Simulation summary

Boltzmann equation in PET-MAD, on a structure that the potential relaxed and DFT didn't run on CsBaYWO6 [F-43m, cubic], temperature: 300 finished: MLIP-BTE ⟨κ_lat⟩ at 300 K = 3.20 W m-1 K-1, lattice thermal conductivity (LTC) along the highest-LTC direction, MLFF-based BTE, 300 K = 3.20 W m-1 K-1, lattice contribution to the thermal conductivity at 300 K, minimized over direction (Boltzmann equation, ML interatomic potential) = 3.20 W m-1 K-1, highest-to-lowest directional ratio of lattice thermal conductivity κl at 300 K obtained by solving the BTE with a machine learning potential (MLP) = 1.00, average lattice thermal conductivity without isotope scattering at 300 K from the Boltzmann transport equation with a machine-learned interatomic potential = 3.21 W m-1 K-1, phonon ⟨Γ/ω⟩ at 300 K (MLIP, BTE) = 2.48 %
Boltzmann equation in PET-MAD, on a structure that the potential relaxed and DFT didn't run on K2YHf2O2N3 [R-3m, rhombohedral], temperature: 300 finished: MLIP-BTE ⟨κ_lat⟩ at 300 K = 7.94 W m-1 K-1, lattice thermal conductivity (LTC) along the highest-LTC direction, MLFF-based BTE, 300 K = 10.87 W m-1 K-1, lattice contribution to the thermal conductivity at 300 K, minimized over direction (Boltzmann equation, ML interatomic potential) = 2.06 W m-1 K-1, highest-to-lowest directional ratio of lattice thermal conductivity κl at 300 K obtained by solving the BTE with a machine learning potential (MLP) = 5.27, average lattice thermal conductivity without isotope scattering at 300 K from the Boltzmann transport equation with a machine-learned interatomic potential = 8.02 W m-1 K-1, phonon ⟨Γ/ω⟩ at 300 K (MLIP, BTE) = 1.82 %
Boltzmann equation in PET-MAD, on a structure that the potential relaxed and DFT didn't run on MgGeTeO6 [P4_2nm, tetragonal], temperature: 300 finished: MLIP-BTE ⟨κ_lat⟩ at 300 K = 24.04 W m-1 K-1, lattice thermal conductivity (LTC) along the highest-LTC direction, MLFF-based BTE, 300 K = 27.66 W m-1 K-1, lattice contribution to the thermal conductivity at 300 K, minimized over direction (Boltzmann equation, ML interatomic potential) = 22.23 W m-1 K-1, highest-to-lowest directional ratio of lattice thermal conductivity κl at 300 K obtained by solving the BTE with a machine learning potential (MLP) = 1.24, average lattice thermal conductivity without isotope scattering at 300 K from the Boltzmann transport equation with a machine-learned interatomic potential = 24.84 W m-1 K-1, phonon ⟨Γ/ω⟩ at 300 K (MLIP, BTE) = 0.84 %
Boltzmann equation in PET-MAD, on a structure that the potential relaxed and DFT didn't run on NaAg3Sr6Te14 (sodium silver strontium telluride) [P6_3/mcm, hexagonal], temperature: 300 finished: MLIP-BTE ⟨κ_lat⟩ at 300 K = 0.38 W m-1 K-1, lattice thermal conductivity (LTC) along the highest-LTC direction, MLFF-based BTE, 300 K = 0.52 W m-1 K-1, lattice contribution to the thermal conductivity at 300 K, minimized over direction (Boltzmann equation, ML interatomic potential) = 0.31 W m-1 K-1, highest-to-lowest directional ratio of lattice thermal conductivity κl at 300 K obtained by solving the BTE with a machine learning potential (MLP) = 1.65, average lattice thermal conductivity without isotope scattering at 300 K from the Boltzmann transport equation with a machine-learned interatomic potential = 0.38 W m-1 K-1, phonon ⟨Γ/ω⟩ at 300 K (MLIP, BTE) = 6.97 %
Boltzmann equation in PET-MAD, on a structure that the potential relaxed and DFT didn't run on Ba2Bi2O7 (barium bismuth oxide) [Imma, orthorhombic], temperature: 300 finished: MLIP-BTE ⟨κ_lat⟩ at 300 K = 3.20 W m-1 K-1, lattice thermal conductivity (LTC) along the highest-LTC direction, MLFF-based BTE, 300 K = 3.53 W m-1 K-1, lattice contribution to the thermal conductivity at 300 K, minimized over direction (Boltzmann equation, ML interatomic potential) = 2.58 W m-1 K-1, highest-to-lowest directional ratio of lattice thermal conductivity κl at 300 K obtained by solving the BTE with a machine learning potential (MLP) = 1.37, average lattice thermal conductivity without isotope scattering at 300 K from the Boltzmann transport equation with a machine-learned interatomic potential = 3.20 W m-1 K-1, phonon ⟨Γ/ω⟩ at 300 K (MLIP, BTE) = 3.15 %
Boltzmann equation in PET-MAD, on a structure that the potential relaxed and DFT didn't run on Cu3HgZn2InSiTe8 [P-4], temperature: 300 finished: MLIP-BTE ⟨κ_lat⟩ at 300 K = 3.04 W m-1 K-1, lattice thermal conductivity (LTC) along the highest-LTC direction, MLFF-based BTE, 300 K = 3.22 W m-1 K-1, lattice contribution to the thermal conductivity at 300 K, minimized over direction (Boltzmann equation, ML interatomic potential) = 2.67 W m-1 K-1, highest-to-lowest directional ratio of lattice thermal conductivity κl at 300 K obtained by solving the BTE with a machine learning potential (MLP) = 1.21, average lattice thermal conductivity without isotope scattering at 300 K from the Boltzmann transport equation with a machine-learned interatomic potential = 3.08 W m-1 K-1, phonon ⟨Γ/ω⟩ at 300 K (MLIP, BTE) = 1.62 %
Boltzmann equation in PET-OMat, on a structure that the potential relaxed and DFT didn't run on Fe2F5 [P-1], temperature: 300 (remark: without scattering by spins) finished: MLIP-BTE ⟨κ_lat⟩ at 300 K = 1.81 W m-1 K-1, lattice thermal conductivity (LTC) along the highest-LTC direction, MLFF-based BTE, 300 K = 2.30 W m-1 K-1, lattice contribution to the thermal conductivity at 300 K, minimized over direction (Boltzmann equation, ML interatomic potential) = 1.04 W m-1 K-1, highest-to-lowest directional ratio of lattice thermal conductivity κl at 300 K obtained by solving the BTE with a machine learning potential (MLP) = 2.21, average lattice thermal conductivity without isotope scattering at 300 K from the Boltzmann transport equation with a machine-learned interatomic potential = 1.81 W m-1 K-1, a-axis lattice thermal conductivity at 300 K (BTE, machine-learned potential) = 2.29 W m-1 K-1
Boltzmann equation in PET-OMat, on a structure that the potential relaxed and DFT didn't run on AgSr3LaMn2O9 [P321], temperature: 300 finished: MLIP-BTE ⟨κ_lat⟩ at 300 K = 1.21 W m-1 K-1, lattice thermal conductivity (LTC) along the highest-LTC direction, MLFF-based BTE, 300 K = 1.77 W m-1 K-1, lattice contribution to the thermal conductivity at 300 K, minimized over direction (Boltzmann equation, ML interatomic potential) = 0.94 W m-1 K-1, highest-to-lowest directional ratio of lattice thermal conductivity κl at 300 K obtained by solving the BTE with a machine learning potential (MLP) = 1.89, average lattice thermal conductivity without isotope scattering at 300 K from the Boltzmann transport equation with a machine-learned interatomic potential = 1.22 W m-1 K-1, phonon ⟨Γ/ω⟩ at 300 K (MLIP, BTE) = 3.94 %
Boltzmann equation in PET-MAD, on a structure that the potential relaxed and DFT didn't run on ordered RbCd0.5Zn0.5P [Pmma, orthorhombic], temperature: 300 finished: MLIP-BTE ⟨κ_lat⟩ at 300 K = 2.35 W m-1 K-1, lattice thermal conductivity (LTC) along the highest-LTC direction, MLFF-based BTE, 300 K = 3.13 W m-1 K-1, lattice contribution to the thermal conductivity at 300 K, minimized over direction (Boltzmann equation, ML interatomic potential) = 1.30 W m-1 K-1, highest-to-lowest directional ratio of lattice thermal conductivity κl at 300 K obtained by solving the BTE with a machine learning potential (MLP) = 2.42, average lattice thermal conductivity without isotope scattering at 300 K from the Boltzmann transport equation with a machine-learned interatomic potential = 2.39 W m-1 K-1, phonon ⟨Γ/ω⟩ at 300 K (MLIP, BTE) = 1.66 %
Boltzmann equation in PET-MAD, on a structure that the potential relaxed and DFT didn't run on TiGeO4 [Cmmm], temperature: 300 finished: MLIP-BTE ⟨κ_lat⟩ at 300 K = 17.68 W m-1 K-1, lattice thermal conductivity (LTC) along the highest-LTC direction, MLFF-based BTE, 300 K = 25.18 W m-1 K-1, lattice contribution to the thermal conductivity at 300 K, minimized over direction (Boltzmann equation, ML interatomic potential) = 12.56 W m-1 K-1, highest-to-lowest directional ratio of lattice thermal conductivity κl at 300 K obtained by solving the BTE with a machine learning potential (MLP) = 2.00, average lattice thermal conductivity without isotope scattering at 300 K from the Boltzmann transport equation with a machine-learned interatomic potential = 17.96 W m-1 K-1, phonon ⟨Γ/ω⟩ at 300 K (MLIP, BTE) = 2.40 %
Boltzmann equation in PET-MAD, on a structure that the potential relaxed and DFT didn't run on CuPt2RhO6 (copper platinum rhodium oxide) [C2/m, monoclinic], temperature: 300 finished: MLIP-BTE ⟨κ_lat⟩ at 300 K = 37.95 W m-1 K-1, lattice thermal conductivity (LTC) along the highest-LTC direction, MLFF-based BTE, 300 K = 53.50 W m-1 K-1, lattice contribution to the thermal conductivity at 300 K, minimized over direction (Boltzmann equation, ML interatomic potential) = 17.35 W m-1 K-1, highest-to-lowest directional ratio of lattice thermal conductivity κl at 300 K obtained by solving the BTE with a machine learning potential (MLP) = 3.08, average lattice thermal conductivity without isotope scattering at 300 K from the Boltzmann transport equation with a machine-learned interatomic potential = 38.87 W m-1 K-1, phonon ⟨Γ/ω⟩ at 300 K (MLIP, BTE) = 0.41 %
Boltzmann equation in PET-MAD, on a structure that the potential relaxed and DFT didn't run on copper aluminum ditelluride [I-42d, tetragonal], temperature: 300 finished: MLIP-BTE ⟨κ_lat⟩ at 300 K = 10.58 W m-1 K-1, lattice thermal conductivity (LTC) along the highest-LTC direction, MLFF-based BTE, 300 K = 10.74 W m-1 K-1, lattice contribution to the thermal conductivity at 300 K, minimized over direction (Boltzmann equation, ML interatomic potential) = 10.27 W m-1 K-1, highest-to-lowest directional ratio of lattice thermal conductivity κl at 300 K obtained by solving the BTE with a machine learning potential (MLP) = 1.05, average lattice thermal conductivity without isotope scattering at 300 K from the Boltzmann transport equation with a machine-learned interatomic potential = 10.82 W m-1 K-1, phonon ⟨Γ/ω⟩ at 300 K (MLIP, BTE) = 1.01 % [measured: thermal conductivity 0.032 W/(cm K) (chalcopyrite)]
Boltzmann equation in PET-MAD, on a structure that the potential relaxed and DFT didn't run on Rb2WO3(TeO3) [P2_13, cubic], temperature: 300 finished: MLIP-BTE ⟨κ_lat⟩ at 300 K = 1.16 W m-1 K-1, lattice thermal conductivity (LTC) along the highest-LTC direction, MLFF-based BTE, 300 K = 1.16 W m-1 K-1, lattice contribution to the thermal conductivity at 300 K, minimized over direction (Boltzmann equation, ML interatomic potential) = 1.16 W m-1 K-1, highest-to-lowest directional ratio of lattice thermal conductivity κl at 300 K obtained by solving the BTE with a machine learning potential (MLP) = 1.00, average lattice thermal conductivity without isotope scattering at 300 K from the Boltzmann transport equation with a machine-learned interatomic potential = 1.17 W m-1 K-1, phonon ⟨Γ/ω⟩ at 300 K (MLIP, BTE) = 3.64 %
Boltzmann equation in PET-MAD, on a structure that the potential relaxed and DFT didn't run on RbAl3SnP4 (rubidium aluminum tin phosphide) [P3m1, trigonal], temperature: 300 finished: MLIP-BTE ⟨κ_lat⟩ at 300 K = 8.75 W m-1 K-1, lattice thermal conductivity (LTC) along the highest-LTC direction, MLFF-based BTE, 300 K = 11.87 W m-1 K-1, lattice contribution to the thermal conductivity at 300 K, minimized over direction (Boltzmann equation, ML interatomic potential) = 2.52 W m-1 K-1, highest-to-lowest directional ratio of lattice thermal conductivity κl at 300 K obtained by solving the BTE with a machine learning potential (MLP) = 4.72, average lattice thermal conductivity without isotope scattering at 300 K from the Boltzmann transport equation with a machine-learned interatomic potential = 8.93 W m-1 K-1, phonon ⟨Γ/ω⟩ at 300 K (MLIP, BTE) = 0.67 %
Boltzmann equation in PET-MAD, on a structure that the potential relaxed and DFT didn't run on Rb3ScTe3 [C2/m], temperature: 300 finished: MLIP-BTE ⟨κ_lat⟩ at 300 K = 0.32 W m-1 K-1, lattice thermal conductivity (LTC) along the highest-LTC direction, MLFF-based BTE, 300 K = 0.43 W m-1 K-1, lattice contribution to the thermal conductivity at 300 K, minimized over direction (Boltzmann equation, ML interatomic potential) = 0.23 W m-1 K-1, highest-to-lowest directional ratio of lattice thermal conductivity κl at 300 K obtained by solving the BTE with a machine learning potential (MLP) = 1.84, average lattice thermal conductivity without isotope scattering at 300 K from the Boltzmann transport equation with a machine-learned interatomic potential = 0.33 W m-1 K-1, phonon ⟨Γ/ω⟩ at 300 K (MLIP, BTE) = 5.92 %
Boltzmann equation in PET-MAD, on a structure that the potential relaxed and DFT didn't run on MgAl3SiN5 [P21], temperature: 300 finished: MLIP-BTE ⟨κ_lat⟩ at 300 K = 98.53 W m-1 K-1, lattice thermal conductivity (LTC) along the highest-LTC direction, MLFF-based BTE, 300 K = 105.21 W m-1 K-1, lattice contribution to the thermal conductivity at 300 K, minimized over direction (Boltzmann equation, ML interatomic potential) = 93.18 W m-1 K-1, highest-to-lowest directional ratio of lattice thermal conductivity κl at 300 K obtained by solving the BTE with a machine learning potential (MLP) = 1.13, average lattice thermal conductivity without isotope scattering at 300 K from the Boltzmann transport equation with a machine-learned interatomic potential = 101.91 W m-1 K-1, phonon ⟨Γ/ω⟩ at 300 K (MLIP, BTE) = 0.27 %
Boltzmann equation in PET-MAD, on a structure that the potential relaxed and DFT didn't run on Sr3B2O6 [R-3c, rhombohedral], temperature: 300 finished: MLIP-BTE ⟨κ_lat⟩ at 300 K = 1.15 W m-1 K-1, lattice thermal conductivity (LTC) along the highest-LTC direction, MLFF-based BTE, 300 K = 1.21 W m-1 K-1, lattice contribution to the thermal conductivity at 300 K, minimized over direction (Boltzmann equation, ML interatomic potential) = 1.02 W m-1 K-1, highest-to-lowest directional ratio of lattice thermal conductivity κl at 300 K obtained by solving the BTE with a machine learning potential (MLP) = 1.19, average lattice thermal conductivity without isotope scattering at 300 K from the Boltzmann transport equation with a machine-learned interatomic potential = 1.20 W m-1 K-1, phonon ⟨Γ/ω⟩ at 300 K (MLIP, BTE) = 6.02 %
Boltzmann equation in PET-MAD, on a structure that the potential relaxed and DFT didn't run on BaLaAuTe3 (barium lanthanum gold telluride) [Pnma, orthorhombic], temperature: 300 finished: MLIP-BTE ⟨κ_lat⟩ at 300 K = 0.42 W m-1 K-1, lattice thermal conductivity (LTC) along the highest-LTC direction, MLFF-based BTE, 300 K = 0.59 W m-1 K-1, lattice contribution to the thermal conductivity at 300 K, minimized over direction (Boltzmann equation, ML interatomic potential) = 0.29 W m-1 K-1, highest-to-lowest directional ratio of lattice thermal conductivity κl at 300 K obtained by solving the BTE with a machine learning potential (MLP) = 2.04, average lattice thermal conductivity without isotope scattering at 300 K from the Boltzmann transport equation with a machine-learned interatomic potential = 0.42 W m-1 K-1, phonon ⟨Γ/ω⟩ at 300 K (MLIP, BTE) = 7.73 %
Boltzmann equation in PET-MAD, on a structure that the potential relaxed and DFT didn't run on NiO2 [Fd-3m], temperature: 300 finished: MLIP-BTE ⟨κ_lat⟩ at 300 K = 97.39 W m-1 K-1, lattice thermal conductivity (LTC) along the highest-LTC direction, MLFF-based BTE, 300 K = 97.39 W m-1 K-1, lattice contribution to the thermal conductivity at 300 K, minimized over direction (Boltzmann equation, ML interatomic potential) = 97.39 W m-1 K-1, highest-to-lowest directional ratio of lattice thermal conductivity κl at 300 K obtained by solving the BTE with a machine learning potential (MLP) = 1.00, average lattice thermal conductivity without isotope scattering at 300 K from the Boltzmann transport equation with a machine-learned interatomic potential = 108.22 W m-1 K-1, phonon ⟨Γ/ω⟩ at 300 K (MLIP, BTE) = 0.18 %
Boltzmann equation in PET-MAD, on a structure that the potential relaxed and DFT didn't run on K2NaP (potassium sodium phosphide) [R3m, rhombohedral], temperature: 300 finished: MLIP-BTE ⟨κ_lat⟩ at 300 K = 0.94 W m-1 K-1, lattice thermal conductivity (LTC) along the highest-LTC direction, MLFF-based BTE, 300 K = 1.13 W m-1 K-1, lattice contribution to the thermal conductivity at 300 K, minimized over direction (Boltzmann equation, ML interatomic potential) = 0.58 W m-1 K-1, highest-to-lowest directional ratio of lattice thermal conductivity κl at 300 K obtained by solving the BTE with a machine learning potential (MLP) = 1.94, average lattice thermal conductivity without isotope scattering at 300 K from the Boltzmann transport equation with a machine-learned interatomic potential = 0.94 W m-1 K-1, phonon ⟨Γ/ω⟩ at 300 K (MLIP, BTE) = 6.68 %
Boltzmann equation in PET-MAD, on a structure that the potential relaxed and DFT didn't run on zinc tin phosphide [Pna2_1, orthorhombic], temperature: 300 finished: MLIP-BTE ⟨κ_lat⟩ at 300 K = 35.86 W m-1 K-1, lattice thermal conductivity (LTC) along the highest-LTC direction, MLFF-based BTE, 300 K = 36.70 W m-1 K-1, lattice contribution to the thermal conductivity at 300 K, minimized over direction (Boltzmann equation, ML interatomic potential) = 34.93 W m-1 K-1, highest-to-lowest directional ratio of lattice thermal conductivity κl at 300 K obtained by solving the BTE with a machine learning potential (MLP) = 1.05, average lattice thermal conductivity without isotope scattering at 300 K from the Boltzmann transport equation with a machine-learned interatomic potential = 40.33 W m-1 K-1, phonon ⟨Γ/ω⟩ at 300 K (MLIP, BTE) = 0.40 % [measured: ZnSnP2 (I-42d): thermal conductivity 4.2 W/(m K) (polycrystal, 300 K, flash thermal diffusivity)]
Boltzmann equation in PET-MAD, on a structure that the potential relaxed and DFT didn't run on ZnBe2S3 (zinc beryllium sulfide) [I-4m2, tetragonal], temperature: 300 finished: MLIP-BTE ⟨κ_lat⟩ at 300 K = 32.59 W m-1 K-1, lattice thermal conductivity (LTC) along the highest-LTC direction, MLFF-based BTE, 300 K = 38.64 W m-1 K-1, lattice contribution to the thermal conductivity at 300 K, minimized over direction (Boltzmann equation, ML interatomic potential) = 20.48 W m-1 K-1, highest-to-lowest directional ratio of lattice thermal conductivity κl at 300 K obtained by solving the BTE with a machine learning potential (MLP) = 1.89, average lattice thermal conductivity without isotope scattering at 300 K from the Boltzmann transport equation with a machine-learned interatomic potential = 34.48 W m-1 K-1, phonon ⟨Γ/ω⟩ at 300 K (MLIP, BTE) = 0.56 %
Boltzmann equation in PET-MAD, on a structure that the potential relaxed and DFT didn't run on CaTaNbO4 (calcium tantalum niobium oxide) [Pma2, orthorhombic], temperature: 300 finished: MLIP-BTE ⟨κ_lat⟩ at 300 K = 21.96 W m-1 K-1, lattice thermal conductivity (LTC) along the highest-LTC direction, MLFF-based BTE, 300 K = 29.63 W m-1 K-1, lattice contribution to the thermal conductivity at 300 K, minimized over direction (Boltzmann equation, ML interatomic potential) = 8.41 W m-1 K-1, highest-to-lowest directional ratio of lattice thermal conductivity κl at 300 K obtained by solving the BTE with a machine learning potential (MLP) = 3.52, average lattice thermal conductivity without isotope scattering at 300 K from the Boltzmann transport equation with a machine-learned interatomic potential = 22.17 W m-1 K-1, phonon ⟨Γ/ω⟩ at 300 K (MLIP, BTE) = 0.62 %
Boltzmann equation in PET-MAD, on a structure that the potential relaxed and DFT didn't run on CdS2 (cadmium sulfide) [Pnnm, orthorhombic], temperature: 300 finished: MLIP-BTE ⟨κ_lat⟩ at 300 K = 3.15 W m-1 K-1, lattice thermal conductivity (LTC) along the highest-LTC direction, MLFF-based BTE, 300 K = 3.61 W m-1 K-1, lattice contribution to the thermal conductivity at 300 K, minimized over direction (Boltzmann equation, ML interatomic potential) = 2.73 W m-1 K-1, highest-to-lowest directional ratio of lattice thermal conductivity κl at 300 K obtained by solving the BTE with a machine learning potential (MLP) = 1.33, average lattice thermal conductivity without isotope scattering at 300 K from the Boltzmann transport equation with a machine-learned interatomic potential = 3.17 W m-1 K-1, phonon ⟨Γ/ω⟩ at 300 K (MLIP, BTE) = 3.75 %